| Crystal | Space group | Case | Functional | Remark | Result | observed |
|---|---|---|---|---|---|---|
| CoF₄Li | P2₁/c, no. 14 | ISPIN = 1 | DFT-PBE | - | lattice constant a 5.555 Å; lattice constant b 4.514 Å; lattice constant c 5.313 Å; density 3.839 g/cm³; mean distance to the nearest neighbour 1.876 Å | CoF4Li (P21/c): a = 5.435, b = 4.653, c = 5.539 Å (170 K, neutron powder diffraction, on the paper's own axes) |
| CGeSn₂ | P-4m2, no. 115 | under an applied pressure of 6 GPa | DFT-PBEsol | - | lowest optical phonon at the zone centre (negative if imaginary) 58.34 cm⁻¹ | - |
| AuCu3-type ScIn3 | Pm-3m | - | DFT-PBE | - | bulk modulus 56 GPa | - |
| Bi₄Mn₄Ti₅ | R3m, no. 160 | - | DFT-PBE | - | net moment 0.29 μB/atom | - |
| SrPbHf2O6 | Pmm2 | - | MACE-MPA-0 (machine-learned potential) | - | bulk modulus 149 GPa | - |
| LaMn₂Si₂ | I4/mmm, no. 139 | under biaxial strain of +3% in the (001) plane | DFT (r2SCAN) | - | net moment 0.83 μB/atom | unstrained LaMn2Si2 (ThCr2Si2 type, I4/mmm): saturation moment per atom 0.616 μB (powder, 4.2 K, at 20 kOe, Faraday method) |
| ordered Ta₀.₅Nb₀.₅C | P4/mmm, no. 123 | - | DFT (LDA) | - | energy of formation -0.65 eV/atom | - |
| YCrO3 | Pnma | -0.5% biaxial strain in the (001) plane | MACE-MPA-0 (machine-learned potential) | not the ground state | energy relative to the unstrained cell 0.573 meV/atom; mean in-plane stress, positive in tension -1.615 GPa | - |